Simulation summary

GaAlO3 (R-3, #148) / GLLB-SC / calculated min. direct gap 6.776 eV [experimental value: GaAlO3 (alloy, R-3c): band gap 6.45 eV (film, XPS energy-loss onset)]
SnCdMgGeO6 (R3, #146), (0001)-plane biaxial strain: +1.5% / PBE0@PBE / calculated min. direct gap 3.838 eV
SnZrSrPbO6 (P4/mmm, #123) / PBEsol / calculated min. direct gap 2.308 eV
ZnMgO2 (Pmc21, #26), uniaxially strained by +2% along [100], zero transverse strain / PBE0@PBE / calculated min. direct gap 4.500 eV [experimental value: ZnMgO2 (alloy, P63mc): band gap 4.5 eV (film)]
Ge2N2O (Cmc21, #36) / HSE06 / calculated min. direct gap 4.131 eV
GeSiC2 (P-4m2) / B3LYP / calculated min. direct gap 3.344 eV
ThOTe (P4/nmm, #129) / PBE0 / calculated min. direct gap 1.325 eV [experimental value: optical gap 1.45 eV (at an unstated temperature, by optical absorption, on a single crystal)]
Sc2YLaO6 (Pm, #6), 4.5 GPa / SCAN / calculated min. direct gap 3.930 eV